Calculated properties

Crystal	Space group	Functional	Estimated energy of Ce³⁺'s lowest 4f-5d absorption [eV]
lithium lutetium oxide (LiLuO2)	I4_1/amd	PBEsol ΔSCF, scaled to measurement	3.21
cotunnite strontium fluoride	-	PBEsol ΔSCF estimate, scaled to measurement	4.98